Computed values

Formula & Space group & System & Theory & Remark & Result & measured \\
\hline
AlMgNi2 & P4/mmm & - & MACE-MPA-0 (machine-learned potential) & - & C44 84.48 GPa; ν (Hill average) 0.298; polycrystalline longitudinal sound velocity 5.810 km s⁻¹; S-wave velocity of the polycrystalline material 3.115 km s⁻¹; elastic-constant Debye temperature T_D 440.4 K & - \\
Hg2Se2TeZn & I-4m2 & - & DFT-r2SCAN & - & lowest optical-branch frequency at the BZ center (negative for an imaginary mode) 13.78 cm^-1 & - \\
Al3AsSb2 & P3m1 & - & r2SCAN0 & - & calculated energy gap 1.89 eV & - \\
AsLuO8VY & I-4m2 & - & r2SCAN+D3(BJ)-ATM & - & directionally averaged hole effective mass (harmonic mean) 4.104 mₑ; frequency of the highest optical mode at Γ in the computed cell 927.6 cm^-1; mixing enthalpy with respect to I-4m2 Y2VAsO8 and I-4m2 Lu2VAsO8 6.910 meV per atom & - \\
YNiHgGe2 & I-4m2 & on the lattice of YNiHgSi2 & DFT-r2SCAN & - & electronic DOS in a window of about ±0.2 eV centered on the Fermi energy 0.230 states/eV per atom & - \\
SSeTeZn3 & Cc & - & DFT (LDA) & doubtful: it includes the strain energy of another functional's geometry & formation enthalpy -0.65 eV per atom & - \\
Ag2AuIn & I4/mmm & - & DFT-HSE06 & - & electronic DOS in a window of about ±0.2 eV centered on the Fermi energy 0.252 states/eV per atom; mean magnitude of the group velocity on the Fermi surface 12.80 10⁵ m/s & - \\
CrCu3 & Pm-3m & - & DFT-r2SCAN & not the ground state & formation enthalpy 0.16 eV per atom & - \\
Heusler Cu2InSc & - & - & HSE12s & - & lowest optical-branch frequency at the BZ center (negative for an imaginary mode) 120.0 cm^-1 & - \\
GeN2Zn & P63/mmc & - & PET-OMat-S (machine-learned potential) & without LO-TO splitting & highest-frequency Γ mode without LO–TO splitting 894 cm^-1 & GeN2Zn (Pna21): highest zone-centre phonon 785.9 cm⁻¹ (single crystal, polarized micro-Raman) \\
Cs2ThCl4Br2 & C2/m & - & DFT-PBEsol & - & formation enthalpy -2.14 eV per atom & - \\
AgCuZr & P4/nmm & - & EAM (force field) & - & bulk modulus 89 GPa & - \\
BaTl2As2 & R-3m & - & MACE-MPA-0 (machine-learned potential) & - & C44 11.23 GPa; ν (Hill average) 0.296; polycrystalline longitudinal sound velocity 2.561 km s⁻¹; S-wave velocity of the polycrystalline material 1.379 km s⁻¹; elastic-constant Debye temperature T_D 143.2 K & - \\
Lu2S3 & P21/m & - & DFT-HSE06 & - & frequency of the highest optical mode at Γ in the computed cell 327.1 cm^-1 & - \\
ordered InAs0.8P0.2 & Imm2 & - & DFT-r2SCAN & - & formation enthalpy -0.39 eV per atom & - \\
ordered GaP0.6As0.4 & Cm & under 2 GPa pressure & DFT-r2SCAN & - & lowest optical-branch frequency at the BZ center (negative for an imaginary mode) 76.01 cm^-1 & - \\
YInSe3 & R3m & - & rev-vdW-DF2 & - & electron effective mass 0.18 mₑ & - \\
ClCsK2O & P4/mbm & - & DFT-r2SCAN & - & elastic-constant Debye temperature T_D 206.7 K & - \\
Ga2Se5 & C2/m & - & r2SCAN+D4 & - & formation enthalpy -0.46 eV per atom & - \\
MoRu2 & P-6m2 & - & vdW-DF3-opt2 & - & calculated energy gap 0.00 eV & - \\
Fe2Rh & Fd-3m & - & DFT-HSE06 & - & magnetic moment 2.36 Bohr magnetons per atom & - \\
LiBiTe2 & R-3m & - & DFT-HSE06 & - & calculated direct gap E_g,dir 1.619 eV & - \\
AlLiO8S2 & C2/m & - & DFT-PBEsol & - & formation enthalpy -1.94 eV per atom & - \\
ZrNi2Sn & P63/mmc & - & MACE-MPA-0 (machine-learned potential) & without LO-TO splitting & highest-frequency Γ mode without LO–TO splitting 230 cm^-1 & - \\